DFT results

| crystal | symmetry | theory | theoretical energy band gap [eV] | experimental value |
|---|---|---|---|---|
| barium hexathiodiphosphate(IV) | P2<sub>1</sub>/c, no. 14 | HSE06 | 4.30 | band gap 4.3 eV (powder, 295 K, UV-vis diffuse reflectance) |
| Sr3MgNb2O9 | P-3m1 | HSE06 | 4.25 | - |
| (NS2F2)(BF4) | Imm2 | HSE06 | 3.50 | - |
| PaUTiO<sub>6</sub> | Pc, no. 7 | PBE | 0.00 | - |
| indium orthophosphate | I-4, no. 82 | r2SCAN | 4.09 | InPO4 (Cmcm): band gap 3.8 eV |
| Gd<sub>2</sub>Cu<sub>10</sub>P<sub>7</sub> | P-3m1, no. 164 | r2SCAN | 0.00 | - |
| LiBaPb<sub>2</sub>MgF<sub>9</sub> | Cm, no. 8 | HSE06 | 5.98 | - |
| TlHgF3 | Cmcm | r2SCAN | 2.13 | - |
| Au12Se2S5 | P2 | HSE06 | 1.92 | - |
| PbGd<sub>2</sub>Se<sub>4</sub> | I-42d, no. 122 | r2SCAN | 1.92 | - |
| Sr<sub>2</sub>ScSbO<sub>6</sub> | P2<sub>1</sub>/c, no. 14 | G0W0 with spin-orbit coupling | 6.57 | - |
| TaRuSb | F-43m, no. 216 | GW (G₀W₀@HSE06) | 1.03 | - |
| YGaO2 | R3m | r²SCANh | 2.82 | - |
| Ti<sub>2</sub>Ni<sub>3</sub> | I4/mmm, no. 139 | r2SCAN | 0.00 | - |
| Zn(IO3)2 | P21 | HSE06 | 4.68 | band gap 3.9 eV (powder, optical absorption edge) |
| lithium boronitride | P-3m1, no. 164 | r2SCAN | 2.36 | - |
| OsBP5 | Pc | HSE06 | 1.59 | - |
| CuHgSeCl | Pbam, no. 55 | HSE06 | 1.59 | - |
| AcCdTl | P-62m | PBE | 0.00 | - |
| AuPTe | P2<sub>1</sub>, no. 4 | HSE06 | 0.90 | - |
| KIOF4 | P1 | G0W0 with spin-orbit coupling | 8.52 | - |
| wurtzite BaO | P63mc | PBE | 2.14 | BaO (rocksalt, Fm-3m): band gap 4.0 eV |
| GdV<sub>2</sub>B<sub>6</sub> | P6/mmm, no. 191 | PBE | 0.00 | - |
| LiCr<sub>2</sub>F<sub>6</sub> | C2/c, no. 15 | r²SCAN+U | 1.04 | - |